Simulation summary

With r2SCAN+U, we obtain for monoclinic Cr₂F₅ in C2/m a maximum magnetic moment on an individual atom of 2.91 μB, a volume magnetization μ_0M of 0.00 T and an energy of the lowest non-ferromagnetic order relative to the ferromagnetic state of -74 meV per magnetic atom. Measurements on Cr2F5 (C2/c) find an ordered moment of 2.66 μB (for Cr, 2 K, neutron powder diffraction).
With DFT (PBE), we obtain for PuBC in Cmcm a maximum magnetic moment on an individual atom of 3.79 μB, a volume magnetization μ_0M of 0.00 T, a magnitude of the spin polarization at the Fermi level of 0.0 % and an energy of the lowest non-ferromagnetic order relative to the ferromagnetic state of -56 meV per magnetic atom.